First-principles data

We ran MACE-MPA-0 (machine-learned potential) on TlBi2 (P6/mmm, No. 191) and found that its heat of formation is -0.04 eV atom⁻¹.
We ran HSE06 hybrid DFT on SnB2MoO6 (R-3, No. 148) and found that its largest single-site spin moment (m_max) is 1.717 Bohr magnetons.
When AgHgSI (Pmma, No. 51) ((001) in-plane biaxial strain of +0.8%) is calculated with r2SCAN meta-GGA, the lattice parameter a is 10.38 Å, the unit-cell edge length b is 4.692 Å, the unit cell dimension c is 9.856 Å, the volumetric mass density is 6.468 g/cc, the average nearest-neighbor distance ⟨d_NN⟩ is 2.586 Å and the minimum first-shell distance around S is 2.399 Å. When AgHgSI (Pmma) is measured, a = 10.159, b = 4.648, c = 9.849 Å (on the paper's own axes). When unstrained AgHgSI (high-temperature orthorhombic) is measured, the density is 6.7 g/cm³ (X-ray density).
When BaPdO3 (P6_3/mmc, No. 194) is calculated with WC (remark: without LO-TO splitting), the top zone-centre optical mode is 597 cm-1.
When HfZnBi (I4/mmm, No. 139) is calculated with r2SCAN meta-GGA, the mean atomic volume is 22.3 Å^3/atom.
We ran r2SCAN meta-GGA on sillimanite (Al2SiO5) and found that its lattice parameter a is 7.670 Å, its unit-cell edge length b is 5.768 Å, its unit cell dimension c is 7.497 Å, its volumetric mass density is 3.245 g/cc and its average nearest-neighbor distance ⟨d_NN⟩ is 1.677 Å. In experiments on it, a = 7.49 Å (sillimanite, approximate, on the paper's own axes) and the density is 3.23 g/cm³ (sillimanite, specific gravity).
We ran GGA-PBEsol on MgZrIrIn (F-43m, No. 216) and found that its electron band mass is 1.05 m_0.
When ZnTa2O6 (P42/mnm) (+1.5% biaxial strain in the (100) plane) is calculated with r2SCAN meta-GGA (remark: doubtful: two programs disagree under PBEsol), the k at 193 nm is 1.461.
When Fe6ZrGe4 (R-3m, No. 166) (FM configuration) is calculated with PBEsol+SOC, the calculated energy band gap is 0.00 eV.
When Zn3PbHg2S6 (P1, No. 1) is calculated with AM05 (remark: doubtful: it includes the strain energy of another functional's geometry), the heat of formation is -0.43 eV atom⁻¹.
We ran GGA-PBEsol on LaPd3Ge (Imma, No. 74) and found that its bulk modulus B is 98 GPa.
We ran r2SCAN+rVV10 on CBr2O4 (Pna21) and found that its volumetric mass density is 3.504 g/cc, its average nearest-neighbor distance ⟨d_NN⟩ is 1.508 Å, its lattice parameter a is 17.14 Å, its unit-cell edge length b is 3.922 Å, its unit cell dimension c is 6.650 Å and its d_avg (O site to first-shell neighbours) is 1.440 Å.
When Ag2Cu2CrTe4 (C2/m, No. 12) is calculated with PBEsol+DMFT, the max. long-lived d moment (PM state) is 3.703 Bohr magnetons and the maximum equal-time d-shell moment is 3.877 Bohr magnetons.
We ran HSE06+D3 on SnPt2S4Se2 (P3m1) (+0.75% biaxial strain in the (0001) plane) and found that its out-of-plane strain ε_⊥ for the (0001) orientation is -1.253 %.
When Ba4Sr6PdRh (Pmmm, No. 47) is calculated with MACE-MPA-0 (machine-learned potential), the bulk modulus B is 15 GPa.
We ran HSE06 hybrid DFT on LiCu2TaSeS3 (Cm) and found that its lattice parameter a is 7.854 Å, its unit-cell edge length b is 8.000 Å, its unit cell dimension c is 6.133 Å, its volumetric mass density is 4.226 g/cc and its average nearest-neighbor distance ⟨d_NN⟩ is 2.344 Å.
We ran HSE06 hybrid DFT on MgSc2O4 (Cmce, No. 64) (keeping the MgLu2O4 lattice) and found that its calculated energy band gap is 4.89 eV.
We ran HSE06 hybrid DFT on Sc2Rh4TlAl (P4/mmm, No. 123) and found that its calculated energy band gap is 0.00 eV.
When MoNi3 (P6_3/mmc, No. 194) is calculated with HSE06 hybrid DFT, the bulk modulus B is 249 GPa.
We ran DFT-LDA on TaCu (Pm-3m) and found that its elastic tensor component C44 is 73.72 GPa and its Poisson's ratio from the Hill-averaged bulk and shear moduli is 0.423.
When Cr2NiAu (P4/mmm, No. 123) ([110] axis strained uniaxially by +2.4%) is calculated with HSE06 hybrid DFT, the calculated energy band gap is 0.00 eV.
We ran r2SCAN meta-GGA on Co5Al (P-62m, No. 189) (+2% equibiaxial strain in (0001), other strain components zero) and found that its near-Fermi-level density of states (DOS, window half-width ≈ 0.2 eV) is 0.658 states/eV per atom, its spin polarization near E_F is -56.22 % and its largest single-site spin moment (m_max) is 1.837 Bohr magnetons.
We ran PBEsol+D3 on Sr2Au2PAs (P-6m2, No. 187) (+2.4% uniaxial deformation along [11-20], cell otherwise fixed) and found that its strain-induced change in total energy is 6.263 meV per atom and its longitudinal stress in uniaxial tension (+) or compression (−) is 3.578 GPa.
We ran vdW-DF2 on VFe4AlSi2 (R3m, No. 160) (R3m configuration, 50% heteroatomic pairs) (remark: doubtful: it includes the strain energy of another functional's geometry) and found that its total energy with respect to the R-3m configuration with 100% unlike-atom pairs is 29.96 meV per atom.
We ran LAK on Ga3BN2P2 (P3m1, No. 156) and found that its mean atomic volume is 14.0 Å^3/atom.
We ran r2SCAN+rVV10 on C6H8Cl2N2Pd (P2/c, No. 13) and found that its electron band mass is 1.69 m_0.
When MoIrCo5Al (Amm2) is calculated with MACE-MPA-0 (machine-learned potential), the heat of formation is -0.14 eV atom⁻¹.
We ran PBEsol+DMFT on Fe6SnSi (R-3m, No. 166) and found that its max. long-lived d moment (PM state) is 2.324 Bohr magnetons and its maximum equal-time d-shell moment is 2.594 Bohr magnetons.
We ran r2SCAN meta-GGA on RbNa2P (R3m, No. 160) (keeping the CsNa2P lattice) (remark: doubtful: the gap is so narrow that the bands may be crossed or inverted) and found that its calculated E_g^dir is 0.173 eV.
When CoNiW2P4 (P-3m1, No. 164) (under an applied pressure of 3 GPa) is calculated with LDA (VWN), the near-Fermi-level density of states (DOS, window half-width ≈ 0.2 eV) is 0.321 states/eV per atom.
When cubic perovskite strontium hafnate (Pmmm initial structure) is calculated with HSE06@PBE, the calculated energy band gap is 5.55 eV. In the lab, it shows a band gap of 6.1 eV (cubic perovskite).
We ran GGA-PBEsol on Ag3TeSe4 (Cmmm, No. 65) ([001] axis strained uniaxially by +1%) and found that its calculated energy band gap is 0.00 eV.